First-principles data

Formula, Space group, System, Method, V/N [Å³/atom], observed
LiCa2NSe, "P4/mmm, No. 123", -, WC, 18, -
gallium tantalate (GaTaO4), "Cmmm, No. 65", +1% strain applied along the [010] axis, optB88-vdW, 11, -
In4SSeTe4, Pm, -, rVV10, 30, -
indium tantalate (InTaO4), "C2/m, No. 12", -0.75% strain applied along the [010] axis, HSE06, 14, unstrained InTaO4 (P2/c): volume 11.98 Å³/atom (diffraction)
SiGe7, "I-42m, No. 121", -, HSE06, 23, -
SiBiS3, "P-31m, No. 162", -, LDA, 23, -
CuGaAl, "F-43m, No. 216", -, HISS, 16, -
Cs2YbCl4, I4/mmm, -, SevenNet-0+D3(BJ) (machine-learned potential), 35, -